Benchmark for pyrochlore KOs2O6

Volume. Calculations give 13.93 Å³/atom with DFT-LDA, 14.67 Å³/atom with GGA-PBE, 14.2 Å³/atom with PBE0, 14.19 Å³/atom with r²SCAN+D4, 14.91 Å³/atom with revPBE, 14.21 Å³/atom with HSE, 14.28 Å³/atom with PET-OMAD-S (machine-learned potential), 14.28 Å³/atom with GGA-PBEsol, 13.95 Å³/atom with HSEsol, 14.8 Å³/atom with BEEF-vdW, 14.03 Å³/atom with r²SCAN0, 14.26 Å³/atom with r²SCAN, 14.56 Å³/atom with B3LYP and 14.48 Å³/atom with rev-vdW-DF2. In the lab it is 14.25 Å³/atom (diffraction).